DFT results

Task: estimate the GGA-PBEsol result for Sn3Ge8Pb [P3m1] (remark: without LO-TO splitting).
Answer: highest zone-center phonon 255 cm-1

Q: What does r²SCAN give for Hf2Co [I4/mcm] (remark: without LO-TO splitting)?
A: The highest zone-center phonon is 231 cm-1.

Task: estimate the HSE06+D3(BJ) result for MgNbVO2F8 [Cm] (+1.2% uniaxial strain along [100]) (remark: without LO-TO splitting).
Answer: highest zone-center phonon 1178 cm-1

Q: What does HSE give for RbMgInBr6 [P312] (remark: without LO-TO splitting)?
A: The highest zone-center phonon is 249 cm-1.

Task: estimate the GGA-PBEsol result for Sc3NiCu2 [Cmmm] (-3% biaxial strain in the (001) plane) (remark: without LO-TO splitting).
Answer: highest zone-center phonon 255 cm-1

Q: What does r²SCAN give for perovskite Ti3AlC (+2.4% biaxial strain in the (001) plane) (remark: without LO-TO splitting)?
A: The highest zone-center phonon is 714 cm-1.

Q: What does GGA-PBEsol give for TaNi2 [Cmmm] (on the lattice of TaRh2) (remark: without LO-TO splitting)?
A: The highest zone-center phonon is 153 cm-1.

Q: What does r²SCAN give for CrNb [Pm-3m] (remark: without LO-TO splitting)?
A: The highest zone-center phonon is 279 cm-1.

Q: What does GGA-PBEsol give for BaCaFe [P2_1/m] (remark: without LO-TO splitting)?
A: The highest zone-center phonon is 185 cm-1.

Task: estimate the GGA-PBEsol result for Nb2P3 [P-6m2] (remark: without LO-TO splitting).
Answer: highest zone-center phonon 534 cm-1

Q: What does r²SCAN give for TiV2CN2 [P3m1] (remark: without LO-TO splitting)?
A: The highest zone-center phonon is 689 cm-1.

Task: estimate the GGA-PBEsol result for Ti7AlN2 [Fm-3m] (remark: without LO-TO splitting).
Answer: highest zone-center phonon 642 cm-1

Task: estimate the r²SCAN result for Ta3Nb3As3Sb2P [C2] (-2.25% biaxial strain in the (001) plane, other dimensions held) (remark: without LO-TO splitting).
Answer: highest zone-center phonon 360 cm-1

Q: What does r²SCAN give for Ba2SiF8 [C2/m] (remark: without LO-TO splitting)?
A: The highest zone-center phonon is 790 cm-1.

Task: estimate the PET-OMat-S (machine-learned potential) result for Ca2N2F [C2/c] (-1% biaxial strain in the (001) plane) (remark: without LO-TO splitting).
Answer: highest zone-center phonon 1221 cm-1

Q: What does GGA-PBEsol give for TaNO [C2/m] (remark: without LO-TO splitting)?
A: The highest zone-center phonon is 949 cm-1.
Experimentally, TaNO (P21/c) has a highest zone-centre phonon of 835 cm⁻¹ (powder, Raman at ambient conditions).

Task: estimate the PET-OMAD-S+D3(BJ) (machine-learned potential) result for BaMgSnSe4 [P4/nbm] (remark: without LO-TO splitting).
Answer: highest zone-center phonon 329 cm-1

Task: estimate the r²SCAN result for ZrGaAl2 [I4/mmm] (at 15 GPa) (remark: without LO-TO splitting).
Answer: highest zone-center phonon 363 cm-1

Task: estimate the GGA-PBEsol result for YHfPt4Ga2 [P-6m2] (remark: without LO-TO splitting).
Answer: highest zone-center phonon 215 cm-1

Q: What does SevenNet-0+D3(BJ) (machine-learned potential) give for HfSn3S3Se5 [P3m1] (remark: without LO-TO splitting)?
A: The highest zone-center phonon is 292 cm-1.

Task: estimate the r²SCAN result for post-perovskite MgGeO3 [Cmcm] (remark: without LO-TO splitting).
Answer: highest zone-center phonon 754 cm-1
As measured, MgGeO3 (R-3) has a highest zone-centre phonon of 722 cm⁻¹ (powder, Raman and infrared spectroscopy).

Task: estimate the r²SCAN result for Ta8Pd [I4/mmm] (remark: without LO-TO splitting).
Answer: highest zone-center phonon 178 cm-1

Task: estimate the EAM (force field) result for Ta3Mo5 [P4mm] (remark: without LO-TO splitting).
Answer: highest zone-center phonon 225 cm-1

Task: estimate the PET-OMAD-S (machine-learned potential) result for HgO [R3m] (on the lattice of CdO) (remark: without LO-TO splitting).
Answer: highest zone-center phonon 395 cm-1